Computed values

compound, space group, system, method, remark, result, experiment
CoNi3Fe4, R3m, -, PBEsol, -, volume 10.8 Å³/atom, -
triclinic C8H7BrO2, #2, -1% (001) biaxial strain, HSE06+D3(BJ), doubtful, hole mass (harmonic mean over directions) 2.857 m_e, -
monoclinic In2Ga3P4Sb, #8, uniaxial strain ε = +1.2% along [010], HSE06, -, calculated smallest direct gap 1.484 eV, -
rhombohedral HgWF6, #148, -, r²SCAN-L, doubtful, electron effective mass 7.22 m_e, -
C2H12B2N2, P21/c, -, r²SCAN+rVV10, -, volume 7.1 Å³/atom, "volume 7.55 Å³/atom (100 K, diffraction)"
tetragonal Mo4CrSi3, #140, -0.5% (100) biaxial strain, r2SCAN, -, "density of states within about 0.4 eV of the Fermi level 0.647 states/eV per atom; energy relative to the unstrained cell 1.040 meV/atom; mean in-plane stress, positive in tension -2.340 GPa", -
orthorhombic antimony(III) fluoride, #40, -, HSE06+D3, -, lattice constant a 7.072 Å; density 4.497 g/cm³; mean distance to the nearest neighbour 1.967 Å, "a = 7.26, b = 7.46, c = 4.95 Å (single crystal, single-crystal diffraction, on the paper's own axes), density 4.379 g/cm³ (orthorhombic, 294 K)"
cubic FeCo2Pb, #225, -, PBEsol, -, calculated band gap 0.00 eV, -